Computed values

trigonal Pb3SnTi2O9 (space group P-3m1, trigonal) by SevenNet-l3i5 (machine-learned potential) → stiffness matrix element C44 71.23 GPa, VRH Poisson's ratio 0.247, vL (polycrystal) 5.162 km/s, S-wave velocity of the polycrystalline material 2.993 km/s, Debye characteristic temperature from elastic data 418.7 K
CdPbO2 (space group P4mm), at 3 GPa by rev-vdW-DF2 → unit cell dimension a 4.238 Å, c lattice constant 3.641 Å, density ρ 8.930 g/cm^3, average nearest-neighbor distance 2.261 Å, shortest Cd–neighbor distance in the first coordination shell 2.213 Å, maximum distance from Cd to its first-shell neighbors 2.213 Å
hcp Ru (space group P63/mmc) by PW91 → electronic density of states near the Fermi level (within about 0.2 eV) 0.827 states/eV per atom, average vF 6.654 10⁵ m/s
orthorhombic Y3In5N8 (space group Cmm2, orthorhombic), ε_biax = +2.4% in the (001) plane by HSE06@PBE → theoretical minimum direct band gap 1.716 eV
monoclinic Mg2CdSnO4 (space group Pm, monoclinic), at 2 gigapascals by rev-vdW-DF2 → average electron effective mass 0.65 m0
orthorhombic ordered Hf0.25Ti0.75Si2 (space group C222, orthorhombic), ε_biax = -2.4% in the (001) plane by PET-MAD-S 1.6 (machine-learned potential) → average volume per atom 13.9 Å3/atom
monoclinic Nb3Cr2N5 (space group C2/m, monoclinic) by GGA-PBE → electronic density of states near the Fermi level (within about 0.2 eV) 0.476 states/eV per atom, spin polarization P close to the Fermi level 18.21 %, maximum atom-resolved spin moment 2.175 μB
Al4P3As (space group R3m), -3% uniaxial strain along [1-100] by HSE → theoretical Eg 1.66 eV
orthorhombic MoAg (space group Cmmm, orthorhombic) by RPBE → electronic density of states near the Fermi level (within about 0.2 eV) 0.726 states/eV per atom, average vF 5.455 10⁵ m/s
tetragonal Ba2PbHf3O9 (space group P4/mmm, tetragonal) by LAK → theoretical Eg 3.97 eV
hexagonal YZn2 (space group P6_3/mmc, hexagonal) by r²SCAN → electronic density of states near the Fermi level (within about 0.4 eV) 0.622 states/eV per atom
orthorhombic TiMn5Sn2 (space group Amm2, orthorhombic), +3% biaxial strain in (100), no Poisson relaxation by GGA-PBE (remark: doubtful) → electronic density of states near the Fermi level (within about 0.2 eV) 0.896 states/eV per atom, spin polarization P close to the Fermi level -10.50 %, maximum atom-resolved spin moment 2.510 μB, strain energy per atom 19.80 meV/atom, average in-plane stress (σxx + σyy)/2 (tensile > 0) 6.550 GPa
orthorhombic PtPdSi2 (space group Pmn2_1, orthorhombic), +1.5% [010] uniaxial strain by PET-MAD-S 1.6 (machine-learned potential) → average volume per atom 15.0 Å3/atom
monoclinic Sr2Ni2Sn (space group C2/c, monoclinic) by GGA-PBE → maximum atom-resolved spin moment 0.000 μB
orthorhombic ordered In0.75Ga0.25As0.25Sb0.75 (space group Pmm2, orthorhombic), -0.8% [010] uniaxial strain by GGA-PBEsol → unit cell dimension a 4.466 Å, b-axis lattice constant 4.432 Å, c lattice constant 12.68 Å, density ρ 5.654 g/cm^3, average nearest-neighbor distance 2.704 Å, shortest Sb–neighbor distance in the first coordination shell 2.665 Å
δ-molybdenum mononitride (space group P6_3mc, hexagonal) by GGA-PBEsol → average volume per atom 9.8 Å3/atom [expt.: volume 10.01 Å³/atom (diffraction)]
monoclinic Na3Cr6O13 (space group C2/m, monoclinic) by PBE+U → theoretical Eg sampled on the k-grid (possibly larger than the full-zone gap, set to 0 when less than 0.1 eV) 0.00 eV
rocksalt strontium telluride (space group Fm-3m, cubic), +2% [111] uniaxial strain by CHGNet 0.3.0 (machine-learned potential) → average volume per atom 37.9 Å3/atom
t-hafnium oxide, ε_biax = -1.6% in the (001) plane by GGA-PBEsol → out-of-plane strain ε⊥ for the (001) orientation 0.746 %
orthorhombic ordered Ba0.5Sr0.5RuO3 (space group Amm2, orthorhombic), ε_biax = +1.5% in the (100) plane by GGA-PBE → unit cell dimension a 7.477 Å, b-axis lattice constant 3.331 Å, c lattice constant 10.66 Å, density ρ 6.543 g/cm^3, average nearest-neighbor distance 2.139 Å, shortest O–neighbor distance in the first coordination shell 1.942 Å
WReO6, two-dimensional crystal, +4.8% in-plane biaxial strain by GGA-PBE → average nearest-neighbor distance 1.844 Å, thickness excluding van der Waals radii 6.140 Å, shortest W–neighbor distance in the first coordination shell 1.690 Å, maximum distance from W to its first-shell neighbors 2.033 Å
WTiO4 (space group Cmmm), -0.75% biaxial strain in the (001) plane by GGA-PBEsol → average volume per atom 10.7 Å3/atom
CaCu5-type lanthanum pentanickel by SevenNet-l3i5 (machine-learned potential) → average volume per atom 14.2 Å3/atom [expt.: volume 14.46 Å³/atom (diffraction)]
monoclinic MgY2CrO6 (space group P2_1/c, monoclinic) by PBE+U → average volume per atom 11.3 Å3/atom
monoclinic SnGe2STe2 (space group Cm, monoclinic) by GGA-PBE → theoretical minimum direct band gap 0.604 eV
tetragonal MoFeAl (space group I4mm, tetragonal) by GGA-PBE → theoretical Eg 0.00 eV
orthorhombic ordered Ga0.5Al0.5As0.5Sb0.5 (space group Pmm2, orthorhombic) by GGA-PBE → Debye characteristic temperature from elastic data 301.4 K
rhombohedral LaBiFe2O6 (space group R3, rhombohedral) by HSE → maximum atom-resolved spin moment 4.043 μB
tetragonal CdSiSb2 (space group P4/mmm, tetragonal) by GGA-PBEsol (remark: doubtful) → average vF 9.329 10⁵ m/s
orthorhombic Nb2WIrO8 (space group Cmm2, orthorhombic) by vdW-DF-cx → theoretical Eg 0.00 eV
hexagonal ordered Ga0.25Sc0.75N (space group P-6m2, hexagonal) by GGA-PBE (remark: doubtful) → ε(0) 44.9
WMoCuAl5 (space group P4/mmm) by GGA-PBE → theoretical Eg 0.00 eV